DFT results

Q: What does r²SCAN+rVV10 give for a two-dimensional crystal of Ge2S5Sb2 (bilayer, parallel stacking, S over Sb)?
A: The a is 3.845 angstrom, the avg. NN distance rNN is 2.668 angstrom, the thickness t measured between outermost atomic centres is 28.37 angstrom and the center-to-center interlayer distance is 15.68 angstrom.

Task: estimate the r²SCAN+D3(BJ) result for a two-dimensional crystal of bismuth trisulfide (bilayer, 180° twist, S on top of Bi).
Answer: bilayer E_bind per unit area 0.294 J/m2

Task: estimate the DFT-PBEsol result for GdC (Fm-3m).
Answer: largest on-site spin moment 6.783 μB

Q: What does DFT-PBE give for ZrSi2CGe2 (Imm2)?
A: The ΔEf is 0.12 eV/atom.

Task: estimate the DFT-PBE result for the Ni-Ag-Cu-Al compound NiAgCu2Al2 (P4mm, #99) (1/1 superlattice).
Answer: calculated band gap 0.00 eV

Q: What does DFT-PBE give for AlAsInSb (Pm, #6) (2/2 superlattice)?
A: The average bond length from As to its 4 closest atoms is 2.608 angstrom and the average bond length from Sb to its 4 closest atoms is 2.766 angstrom.

Task: estimate the DFT (r2SCAN) result for Ga3AlAs4 (gallium aluminum arsenide) (Amm2, #38).
Answer: ΔEf -0.50 eV/atom

Task: estimate the TPSS result for CsCl-type caesium bromide.
Answer: calculated band gap 4.90 eV
In experiments on it, the band gap is 7.3 eV.

Task: estimate the PBE+D3(BJ) result for SSe3W2 (P3m1, #156).
Answer: directional harmonic mean hole mass ⟨1/mh*⟩⁻¹ 0.776 m_e

Q: What does PET-OMAD-S (machine-learned potential) give for IrPd (Pmmm) (3 + 3 superlattice)?
A: The bulk elastic modulus is 263 GPa.

Task: estimate the WC result for LaCeBr6 (P-6).
Answer: largest on-site spin moment 0.999 μB

Task: estimate the PBE+D3(BJ) result for a two-dimensional crystal of SSeSn (180°-twisted bilayer, S-on-S stacking) (remark: doubtful).
Answer: electron affinity (EA) 5.08 eV

Q: What does DFT-PBEsol give for CoNiSi4 (cobalt nickel silicide) (P4/nmm, #129) (2/2 superlattice)?
A: The theoretical density is 5.026 g/cc, the avg. NN distance rNN is 2.292 angstrom, the a is 3.764 angstrom, the unit cell dimension c is 10.72 angstrom, the average bond length from Ni to its 8 closest atoms is 2.323 angstrom and the average bond length from Co to its 8 closest atoms is 2.298 angstrom.

Task: estimate the DFT (r2SCAN) result for Ge2MoSi2W (Cmmm, #65) (1/1 superlattice).
Answer: ΔEf -0.16 eV/atom

Q: What does DFT (LDA) give for BeBrCl (Pccm, #49) (2/2 superlattice)?
A: The calculated band gap is 5.02 eV.

Q: What does PET-OMAD-S (machine-learned potential) give for BaSrPt2As2 (barium strontium platinum arsenide) (P-6m2, #187) (2/2 superlattice)?
A: The Hill shear modulus is 25.44 GPa and the E_VRH is 68.39 GPa.

Q: What does PBEsol+SOC give for Ti2SiGe (Pmmm)?
A: The DOS within ~0.4 eV of EF is 0.667 states/eV per atom.

Task: estimate the MS2 result for Y2HfTiC8 (yttrium hafnium titanium carbide) (Pmmm, #47) (1/1 superlattice) (remark: doubtful: it includes the strain energy of another functional's geometry).
Answer: ΔEf 0.23 eV/atom

Task: estimate the SevenNet-l3i5 (machine-learned potential) result for the Pt-Ir-Co compound PtIrCo (P3m1, #156) (remark: not the ground state).
Answer: ΔEf 0.00 eV/atom

Task: estimate the optB88-vdW result for C2NPTa2Zr2 (P4/mmm, #123) (3/3 superlattice).
Answer: DOS within ~0.4 eV of EF 0.370 states/eV per atom

Task: estimate the MEAM (force field) result for the Ni-Pd compound NiPd (P-6m2, #187) (3/3 superlattice).
Answer: V/N 13.1 Å^3/atom

Q: What does PW91 give for FeCoPt2B4 (iron cobalt platinum boride) (Pm, #6)?
A: The DOS within ~0.4 eV of EF is 0.304 states/eV per atom.

Task: estimate the SCAN result for S2Se2SnZr (Cmm2, #35) (4/4 superlattice).
Answer: calculated band gap 0.00 eV

Task: estimate the DFT-PBE result for Ti2AgLi (P4mm).
Answer: ΔEf -0.03 eV/atom

Q: What does PBE+D3(BJ) give for a two-dimensional crystal of C2NbSb (180°-twisted bilayer, Sb-on-Sb stacking)?
A: The calculated band gap is 0.16 eV.

Q: What does LDA (VWN) give for a sheet of InGaSe2?
A: The calculated minimum direct band gap is 1.514 eV.

Task: estimate the DFT-PBEsol result for Al3As2Ga3P2Sb2 (Pm, #6) (1/1 superlattice).
Answer: ΔEf -0.26 eV/atom

Task: estimate the optB88-vdW result for 3R-MoSSe (R3m).
Answer: directional harmonic mean hole mass ⟨1/mh*⟩⁻¹ 0.846 m_e

Task: estimate the PET-OMat-S (machine-learned potential) result for the Sr-Pd-Pt compound SrPdPt (Imma, #74) (1/1 superlattice).
Answer: V/N 20.6 Å^3/atom

Q: What does DFT-PBE give for BST 50/50 (P4/mmm, #123) (2/2 superlattice)?
A: The V/N is 12.8 Å^3/atom.

Q: What does PET-OMat-S+D3(BJ) (machine-learned potential) give for a two-dimensional crystal of molybdenum(IV) sulfide (180°-twisted bilayer, S-on-S stacking)?
A: The bilayer E_bind per unit area is 0.343 J/m2.

Q: What does SevenNet-0 (machine-learned potential) give for Ag2InGaSe4 (silver indium gallium selenide) (I-4, #82) (1/1 superlattice)?
A: The V/N is 27.4 Å^3/atom.